DFT results

Formula	Symmetry	Method	Energy of formation [eV per atom]	lab value
thorium(IV) silicate (ThSiO4)	I41/a	HSE06	-3.4	ThSiO4 (I41/amd): formation enthalpy = -2144 kJ/mol (powder, 298 K, oxide melt solution calorimetry)
Li2BeS2	Ibam	r2SCAN+rVV10	-1.3	-
Chevrel phase HoMo6S8	-	PBE	-0.9	-
SrLaCuO4	I4mm	PBE	-2.2	-
CsBaNbO4	P-3m1	PBE	-2.6	-
CsAuHg	Cmcm	r²SCAN	-0.3	-
Al3RhO6	C2	r2SCAN+rVV10	-2.7	-
monoclinic perovskite bismuth manganese trioxide	C2/c	r2SCAN+rVV10	-1.7	-
BiScS2I2	P21/m	r2SCAN+D4	-1.2	-
P3N3Br3F3	Cmc21	r2SCAN+D4	-1.2	-
Cs3OCl	Pnma	PBE	-1.4	-
zinc metaborate (ZnB2O4)	I-4	PBE	-2.1	-
CeIr2Pt2B4	P-4	r²SCAN	-0.6	-
Ca3Ni	Pnma	PBE	-0.1	-
Pt3Sc2S6	C2/m	r2SCAN+D4	-1.1	-
Tl3As	Pm-3m	r²SCAN	0.1	-
KNaPdC2	P21/m	r²SCAN	0.0	-
Fe3Te	Pmmn	r2SCAN+rVV10	0.0	-
Cr2Be3Si	Cmcm	r²SCAN	-0.2	-
Ba2GeS4	Pnma	r2SCANh	-1.7	-
CaMn2N2	I4/mmm	r²SCAN	-0.6	-
SiTe2	P42/nmc	r2SCAN+rVV10	0.0	-
PdS2Cl6	C2/m	r2SCAN+rVV10	-0.4	-
BeBrF	Cmc21	HSE06	-2.3	-
AlSnF6	R-3	r²SCAN	-3.1	-
HoTaOs2	Fm-3m	PBE	-0.2	-
MnFe2InO4(OH)4	P21	r²SCAN	-1.5	-
Li3NiOF3	P4/mmm	HSE06	-2.6	-
vanadium ferrite (Fe2VO4)	P2/m	r²SCAN	-1.8	-
SrTaF7	P21/m	r²SCAN	-3.8	-
AgZrCl7	C2/m	r2SCAN+rVV10	-1.4	-
monocalcium ferrite (CaFe2O4)	R-3	r2SCAN+U	-2.1	CaFe2O4 (Pnma): formation enthalpy = -363.37 kcal/mol, or -2.251 eV/atom (298 K)